Computed values

At the hybrid DFT (HSE06) level, uranium diarsenide [P4/nmm] shows a computed bandgap of 0.00 eV. Experiment gives it a band gap of 0 eV (a metal, no gap).
At the hybrid DFT (HSE06) level, K2PdRh2O6 [C2/m] shows a computed bandgap of 2.30 eV.
According to DFT (r2SCAN), MgRuZn4 [Immm] has a computed bandgap of 0.00 eV.
According to hybrid DFT (HSE06), RbNp3O9 [Pm] has a computed bandgap of 1.96 eV.